Calculated properties

spin-polarised G0W0@HSE06 (with r²SCAN+U's spin-orbit coupling added) predicts that SrGe2VO6 (C2) has a splitting of the conduction edge between the spins by G0W0 from HSE06 with spin-orbit coupling of 0.59 eV, a band gap by G0W0 from HSE06 with spin-orbit coupling of 3.27 eV and a margin from the conduction edge up to the lowest empty d level by G0W0 from HSE06 with spin-orbit coupling of 0.00 eV.
HSE06 hybrid DFT predicts that Hg3AsS4Cl (P63mc) has a calculated band gap of 2.26 eV. As measured, it has an optical gap of 2.41 eV (taken as an indirect gap, at room temperature, from a Tauc plot of absorption, on a single crystal).